rhombohedral Ga3Al2As4Bi (R3m, #160) | DFT (LDA) | E_f: -0.25 eV/atom
orthorhombic ordered Ca0.5Ba0.5HfO3 (Amm2, #38) | DFT-r2SCAN | calculated density: 7.531 g/cm³ | mean nearest-neighbour (NN) spacing: 2.152 Å | unit-cell edge length a: 4.109 Å | unit-cell edge length b: 8.139 Å | unit-cell edge length c: 8.312 Å | average distance from the Ba site to its 6 nearest neighbors: 2.795 Å
rocksalt rubidium hydride (Fm-3m, #225) | PET-OMAD-S (machine-learned potential) | K0: 15 GPa; vs measured: bulk modulus = 10 GPa (powder, high-pressure X-ray diffraction)
monoclinic W5Mo2C7 (Cm, #8), +3.6% uniaxial strain along [001] | r²SCAN+SOC | theoretical energy gap: 0.00 eV
MgZnGe2O6 (R3), +1.5% biaxial strain in the (0001) plane | SevenNet-0 (machine-learned potential) | mean atomic volume: 10.4 A^3/atom
LuBa2Cu3O6 (P4/mmm), +1.6% uniaxial strain along [001] | PW91 | strain energy Es: 1.185 meV atom⁻¹ | longitudinal stress in uniaxial tension (+) or compression (−): 1.524 GPa
CuCrTiS4 (Ima2) | DFT-r2SCAN | highest spin magnetic moment among all atomic sites: 2.911 μB
cubic perovskite barium ruthenate | DFT-PBE | electronic DOS in a window of about ±0.2 eV centered on the Fermi energy: 0.443 states/eV per atom | near-EF spin polarization: -5.69 % | highest spin magnetic moment among all atomic sites: 1.463 μB